First-principles data

columbite-type V₂ZnO₆; r²SCAN; calculated Eg 2.45 eV; vs observed: V2ZnO6 (C2/m): band gap = 2.09 eV (powder, diffuse reflectance)
PdPS(100) surface (Pbcn, #60); r2SCAN+rVV10; γ_surf 0.24 J/m²
ZrCa₂O₃(10-12) surface (P6₃/mmc, #194); r²SCAN; γ_surf 1.22 J/m²
Hg2BeBr2Cl2 (C2); r2SCAN+rVV10; volume per atom 25.9 Å³ per atom
Ti₂Sc₂Mg₂O₉ (P-3c1, #165), ion: Cu, by: interstitial, directions: 1; HSE06 (on a learned potential's structures, which DFT didn't relax again where its forces were small, with any size correction from that potential's own relaxations, and in HSE06's lattice); HSE06-calculated migration energy Em of Cu_i along the easiest route 0.58 eV
RaSe₃S₄ (P3, #143); r2SCAN+rVV10; volume per atom 28.9 Å³ per atom
ordered AcGa₀.₅Al₀.₅O₃(102) surface (P4/mmm, #123); r²SCAN; γ_surf 1.44 J/m²
C₃H₃O₃N₃ (C2/c, #15); a fit to the RPA's screening (on r2SCAN's bands); range-separation parameter μ 1.36 Å⁻¹
In₂Pt₃Zr₃Sb (Imm2, #44); r²SCAN; shear modulus of elasticity 47 GPa; modulus of elasticity in tension 126 GPa
In2W3O12 (Pbcn); r²SCAN; E_f -2.17 eV atom⁻¹
Nb₃KO₈(010) surface (Cmcm, #63), slab: large; the study of adsorption in HSE06 (starting from r2SCAN's structures); HSE06 adsorption energy of OH 2.53 eV
Ba3AgTeO6F (P21/m); r²SCAN; volumetric mass density 6.34 g/cm³; E_hull (compound itself excluded from the hull) 31 meV atom⁻¹; cohesion energy 4.74 eV atom⁻¹
LaB₃N₄ (P-62c, #190); r2SCAN+rVV10; compression modulus 252 GPa
SnMg₂₂Te₂₄(001) surface (P-42m, #111); r2SCAN+rVV10; γ_surf 0.46 J/m²
ZrRhCuS₄ (P4₁22, #91); r²SCAN; volumetric mass density 4.95 g/cm³; E_hull (compound itself excluded from the hull) -20 meV atom⁻¹; cohesion energy 4.92 eV atom⁻¹
Ca2Ge3O8 (C2/m); HSE06; calculated Eg 5.09 eV